formula & space group & case & observed & functional & remark & result \\
\hline
AlB$_{2}$P$_{2}$As & P3m1 & (11$\bar{2}$0) slab, 5.2 Å film & - & DFT (PBE) & - & surface energy σ 0.98 J m⁻² \\
AgInTe$_{2}$ (silver indium ditelluride) & R3m & (11$\bar{2}$0) slab, 4.7 Å film & - & DFT (PBE) & - & average nearest-neighbor distance 2.742 Å; separation of the film's two opposite outermost atomic planes 3.251 Å; shortest interatomic contact 2.721 Å \\
Fe$_{8}$CN & Fm$\bar{3}$m & neutral $\mathrm{V_{N}}$, 40-atom cell & - & DFT (PBE) & - & average outward relaxation of the first-neighbor shell around the defect -0.074 Å; greatest distance moved by any host atom 0.074 Å \\
VSe$_{2}$ (vanadium(IV) selenide) & P$\bar{3}$m1 & - & - & DFT-LDA & - & density of states N(E) averaged over approximately E$_{F}$ ± 0.4 eV 0.669 states/eV per atom; spin polarization around the Fermi energy 0.71 %; maximum local spin moment 0.226 μB \\
ordered In$_{0.5}$Ga$_{0.5}$P & Pmn2$_{1}$ & (1 0 0) slab, 4.0 Å film & bulk In0.5Ga0.5P (alloy, F-43m): band gap = 1.85 eV (direct) & DFT (PBEsol) & - & calculated smallest valence-to-conduction band gap at the same k-point 1.941 eV \\
chalcopyrite CuInSe2 & I-42d & (110) surface, 8.2 Å film & CuInSe2 (chalcopyrite, I-42d): electron affinity = 4.6 eV (p-type) & DFT (PBEsol) & - & electron affinity 4.38 eV \\
Zn3Si2GeN6 & C2/m & - & - & DFT (PBEsol) & - & ρ 6.372 g/cc; average nearest-neighbor distance 1.990 Å; a-axis lattice constant 4.968 Å; b 8.607 Å; c 5.251 Å; β (conventional cell) 108.3 degrees \\
ordered W$_{0.5}$Mo$_{0.5}$S$_{2}$ & Pm & 2D sheet, 1 layer & - & revTPSS & doubtful: it includes the strain energy of another functional's geometry & E$_{form}$ -0.87 eV/atom \\
rocksalt titanium(III) nitride & - & - & - & DFT-LDA & - & density of states N(E) averaged over approximately E$_{F}$ ± 0.2 eV 0.402 states/eV per atom; ⟨v$_{F}$⟩ 7.310 10⁵ m/s \\
CuBS$_{2}$ & I$\bar{4}$2d & neutral $\mathrm{V_{Cu}}$, 32-atom cell, from the pure elements & - & r2SCAN meta-GGA & - & defect formation energy 0.65 eV \\
ordered Ba$_{0.2}$Sr$_{0.8}$O & Immm & - & - & PBEsol+D3(BJ) & - & calculated widest band gap in the vicinity of the Fermi level 2.402 eV; calculated electronic gap between occupied and empty levels 2.402 eV \\
Al$_{2}$Ta$_{3}$SiC$_{5}$ & P1 & - & - & MACE-MPA-0 (machine-learned potential) & - & shear modulus (VRH average) 75.39 GPa; VRH Young's modulus 196.9 GPa; highest Gamma-point phonon wavenumber of the calculated cell 588.4 cm-1 \\
GeBiSb$_{3}$Se$_{7}$ & P3m1 & $\mathrm{Ti_{Sb}}$ (site 2 of 3), 1 in 12 & - & r2SCAN+rVV10 & - & calculated electronic gap between occupied and empty levels 0.000 eV \\
In4AsN3 & P-43m & neutral In vacancy, 32-atom cell, from the pure elements & - & PET-MAD-S 1.6 (machine-learned potential) & - & defect formation energy 2.34 eV \\
GaAu & Pnma & (0 0 1) slab, 12.6 Å film & - & PBEsol+D3 & - & work function Φ 4.29 eV \\
LiNiCdIn & F-43m & (110) surface, 9.0 Å film & - & DFT (PBE) & - & surface energy σ 0.82 J m⁻² \\
CdHg4ZnSe6 & Cm & - & - & Stillinger-Weber (force field) & - & mean atomic volume 27.1 A^3/atom \\
CaMoO$_{4}$ (calcium molybdenum oxide) & I4$_{1}$/amd & - & - & TPSS & doubtful & hole effective mass (harmonic mean over directions) 7.928 m_0 \\
WTeS & C2/m & 2D sheet, 2 layers & - & PBE+D3(BJ) & - & electron affinity 3.67 eV \\
marcasite-type osmium diphosphide & - & (0 1 0) slab, 14.7 Å film & - & HSE06 hybrid DFT & - & calculated smallest valence-to-conduction band gap at the same k-point 1.323 eV \\
epsilon-diindium trisulfide & - & (0001) slab, 11.7 Å film & bulk In2S3 (I41/amd): band gap = 2.1 eV & HSE06+D3(BJ) & - & calculated electronic band gap 1.72 eV \\
NiCoB$_{2}$ & Pmn2$_{1}$ & (1 0 0) slab, 4.5 Å film & - & r2SCAN+rVV10 & doubtful: it includes the strain energy of another functional's geometry & surface energy σ 3.29 J m⁻² \\
SnGe$_{4}$Si & P3m1 & (11$\bar{2}$0) slab, 8.2 Å film, hydrogen-capped & - & DFT (PBEsol) & - & film thickness t between the outermost non-hydrogen atom centers 6.457 Å; shortest distance between non-H atoms 2.391 Å \\
ordered W$_{0.5}$Mo$_{0.5}$ & Imma & (0 1 0) slab, 6.7 Å film & - & CHGNet 0.3.0 (machine-learned potential) & - & surface energy σ 2.07 J m⁻² \\
corundum-type gallium sesquioxide & - & (0001) slab, 4.5 Å film & - & DFT-LDA & - & VBM depth below vacuum 6.57 eV \\
AgTh$_{2}$ & - & (101) slab, about 9 Å thick, with Hg for the outermost Ag & - & DFT (PBEsol) & - & work function Φ 3.55 eV \\
Li6VBr8 & Fm-3m & - & - & DFT-LDA & - & E$_{form}$ -1.65 eV/atom \\
ordered In$_{0.25}$Al$_{0.75}$As & I4/mmm & - & - & DFT (PBEsol) & - & E$_{form}$ -0.16 eV/atom \\
Pt$_{2}$Ta$_{2}$S$_{6}$TeSe & - & 2D sheet & - & revPBE & - & calculated electronic band gap 0.00 eV \\
Ag$_{2}$AuIr & Pmm2 & neutral $\mathrm{V_{Ir}}$, 32-atom cell, from the pure elements & - & DFT-LDA & doubtful: it includes the strain energy of another functional's geometry & defect formation energy 0.76 eV \\
NaTaO$_{3}$ (sodium metatantalate) & R3c & - & NaTaO3 (orthorhombic perovskite, Pnma): formation enthalpy = -1378 kJ/mol, or -2.856 eV/atom (powder, 298 K, oxide melt solution calorimetry with thermochemical cycle) & SevenNet-0 (machine-learned potential) & - & E$_{form}$ -2.69 eV/atom \\
MgSiN$_{2}$ (magnesium silicon nitride) & P3m1 & (11$\bar{2}$0) slab, 7.8 Å film & MgSiN2 (Pna21): smallest direct gap = 6.35 eV (film, optical transmittance) & HSE06@PBE & - & calculated smallest valence-to-conduction band gap at the same k-point 2.976 eV \\